## CaCu5-type LaCu5
r2SCAN results
cell volume per atom: 15.6 Å3/atom

## Ti2CO2 (I-4m2), +1.2% biaxial strain in the (110) plane
PBE+D3(BJ) results
cell volume per atom: 12.7 Å3/atom

## Ru3PtNiSi5 (P4mm)
r2SCAN results
cell volume per atom: 12.5 Å3/atom

## Ti5Al2C3 MAX phase
CHGNet 0.3.0 (machine-learned potential) results
cell volume per atom: 13.2 Å3/atom

## Cd2Zn3S4Se (R3m)
PET-MAD-S 1.6 (machine-learned potential) results
cell volume per atom: 22.4 Å3/atom

## In2GaAlS6 (R3), R3 order with 62% unlike pairs
PBEsol results
cell volume per atom: 19.7 Å3/atom

## Cr2Tl (I4/mmm), -3% biaxial strain in the (001) plane
r2SCAN results
cell volume per atom: 14.8 Å3/atom

## AgGaSSe (I2_12_12_1)
SevenNet-0 (machine-learned potential) results
cell volume per atom: 23.9 Å3/atom

## α-LiGaO2 (R-3m)
PBEsol results
cell volume per atom: 8.9 Å3/atom
measured: LiGaO2 (Pna21): volume = 10.75 Å³/atom (diffraction)

## Sn2GeSi5 (P-42m)
SevenNet-0 (machine-learned potential) results
cell volume per atom: 23.8 Å3/atom

## HInO2 (Pmn2_1), pressure: 10 GPa
r2SCAN results
cell volume per atom: 9.4 Å3/atom
measured: HInO2 (Pmn21) at ambient pressure: volume = 9.80 Å³/atom (diffraction)

## TaNbP2O10 (Pm)
PET-OMat-S+D3(BJ) (machine-learned potential) results
cell volume per atom: 12.8 Å3/atom

## W7Co (Im-3m)
LDA results
remark: doubtful
cell volume per atom: 14.8 Å3/atom

## BiScAl2O6 (I-42m)
LDA results
cell volume per atom: 9.8 Å3/atom

## Fe3CoMn2 (P3m1)
PET-OMat-S (machine-learned potential) results
cell volume per atom: 10.3 Å3/atom

## SiGe5Sb8 (Pm)
LDA results
cell volume per atom: 29.3 Å3/atom